{"compound": "SrMg2N2", "space_group": "P-3m1", "system": "uniaxial strain ε = +0.75% along [1-100]", "method": "r2SCAN", "volume [Å³/atom]": 14.4}
{"compound": "CaPtSn2Si", "space_group": "I4mm", "method": "PBEsol", "volume [Å³/atom]": 22.3}
{"compound": "ordered SnS1.75Se0.25", "space_group": "R3m", "system": "4.5 GPa", "method": "r2SCAN", "volume [Å³/atom]": 22.1}
{"compound": "TiPt2In", "space_group": "P4/mmm", "method": "PBEsol", "volume [Å³/atom]": 16.5}
{"compound": "Mg3N2", "space_group": "P63/mmc", "method": "r2SCAN", "volume [Å³/atom]": 12.5}
{"compound": "Na3LuBr6", "space_group": "R3", "method": "HSE06", "volume [Å³/atom]": 31.1}
{"compound": "ordered BeSnP0.5As1.5", "space_group": "C2", "system": "(001) biaxial strain, ε = +3%", "method": "PBEsol", "volume [Å³/atom]": 22.1}
{"compound": "Ta2Nb2Pt", "space_group": "Cm", "system": "uniaxial strain ε = +3.6% along [010]", "method": "HISS", "volume [Å³/atom]": 17.4}
{"compound": "NiIn2", "space_group": "Fm-3m", "method": "r2SCAN", "volume [Å³/atom]": 19.5}
{"compound": "RuNi2Al3", "space_group": "P-3m1", "method": "HSE03", "volume [Å³/atom]": 12.3}
{"compound": "PdNb2Se6", "space_group": "C2/m", "method": "rVV10", "volume [Å³/atom]": 22.9}
{"compound": "Ti7Al", "space_group": "P4/mmm", "method": "HSE06", "volume [Å³/atom]": 17.0}
{"compound": "magnesium pyrovanadate", "space_group": "C2/m", "method": "PBEsol", "volume [Å³/atom]": 12.0, "measured": "Mg2V2O7 (P-1): volume = 12.13 Å³/atom (diffraction)"}
{"compound": "V3Cu2", "space_group": "I4/mmm", "method": "HSE06", "volume [Å³/atom]": 12.6}
{"compound": "ordered Sn0.5Ge0.5S0.5Te0.5", "space_group": "R3m", "system": "(0001) biaxial strain, ε = +2.4%", "method": "PBEsol", "volume [Å³/atom]": 25.5}
{"compound": "K4Ca2Cd2Bi3Sb", "space_group": "Fmm2", "method": "HISS", "volume [Å³/atom]": 36.3}
{"compound": "Nb10CoRh", "space_group": "C2/m", "method": "PET-OMat-S (machine-learned potential)", "volume [Å³/atom]": 17.3}
{"compound": "TaNi5", "space_group": "P-62m", "method": "vdW-DF-cx", "volume [Å³/atom]": 11.5}
{"compound": "body-centered cubic vanadium metal", "system": "bcc starting configuration", "method": "r2SCAN", "volume [Å³/atom]": 13.3, "measured": "volume = 13.85 Å³/atom (diffraction)"}
{"compound": "Sr5MgN2Sb2", "space_group": "I4/mmm", "method": "PET-OMat-S+D3(BJ) (machine-learned potential)", "volume [Å³/atom]": 25.3}
{"compound": "KYIn2Cl6", "space_group": "R3", "method": "PET-OMAD-S (machine-learned potential)", "volume [Å³/atom]": 32.2}
{"compound": "Ag3AlGa2O6", "space_group": "C2/m", "method": "LDA", "volume [Å³/atom]": 11.2}
{"compound": "PbSn2ZnSe2S2", "space_group": "Cm", "method": "r2SCAN+rVV10+SOC", "volume [Å³/atom]": 26.4}
{"compound": "Hf3GeSn2", "space_group": "P3m1", "method": "r2SCAN", "volume [Å³/atom]": 25.0}
{"compound": "ordered LiSn0.5Ge0.5SeS", "space_group": "Cm", "method": "SevenNet-l3i5 (machine-learned potential)", "volume [Å³/atom]": 24.0}
{"compound": "HgSnBiP", "space_group": "I2_12_12_1", "method": "HISS", "volume [Å³/atom]": 30.4}
{"compound": "tricalcium dibismuthide", "space_group": "P-3m1", "method": "PBEsol+D3(BJ)", "volume [Å³/atom]": 31.9}
{"compound": "RbRuF6", "space_group": "R-3m", "method": "MACE-MPA-0 (machine-learned potential)", "volume [Å³/atom]": 19.2}
{"compound": "ordered Pb2HgSe2Te0.5S0.5", "space_group": "Cm", "method": "PBEsol", "volume [Å³/atom]": 32.9}
{"compound": "Pt2CuAl", "space_group": "I4/mmm", "method": "HSE06", "volume [Å³/atom]": 13.8}
{"compound": "BaAgZn2Ga", "space_group": "Imm2", "system": "3 GPa", "method": "PET-OMAD-S (machine-learned potential)", "volume [Å³/atom]": 20.8}
{"compound": "CuPbSeTe", "space_group": "Pmn2_1", "method": "LDA", "volume [Å³/atom]": 26.2}